First-principles data

Ag8Zn4Sc3NbF28 (P1), (001) facet by DFT-r2SCAN → E_surf 0.44 J/m^2
Mg17TlAl11 (Cm) by DFT-r2SCAN → rigidity modulus 25 GPa, elastic modulus (E) 65 GPa
YIrSi3 (I4mm), (100) facet by DFT-r2SCAN → work function Φ 4.30 eV
PtB (R-3m), dilute Al impurity by DFT-r2SCAN → ΔH_sol(Al on B site) -0.19 eV, B-site substitutional solution enthalpy of Al at solute saturation 1.67 eV, Al_B defect relaxation volume ΔV_rel 8.6 Å^3, Al–vacancy binding energy for Al on the B site 0.22 eV
Mg4CdTe5 (P3m1), interstitial F by r2SCAN+rVV10 (remark: may include the filling of a band) → binding energy for single-F insertion 2.88 eV
Tb2RuAl4Si2 (I4/mmm) by DFT-r2SCAN → rigidity modulus 65 GPa, elastic modulus (E) 160 GPa
HfNi6Ge4 (P-6m2) by DFT-r2SCAN → rigidity modulus 62 GPa, elastic modulus (E) 166 GPa
Fe3GeTe2 (P63/mmc) by r2SCAN+rVV10 → largest local moment 2.77 μ_B, magnetisation μ0M 0.69 T, magnitude of the spin polarisation of the Fermi-level density of states 35 %, magnetic energy difference ΔE = E_other − EFM (lowest-energy other order) 5 meV per magnetic atom; vs lab value: ordered moment = 1.625 μB (for Fe, saturation moment per Fe at 0 K), saturation moment per atom = 0.7391 μB (2 K, vibrating-sample magnetometry)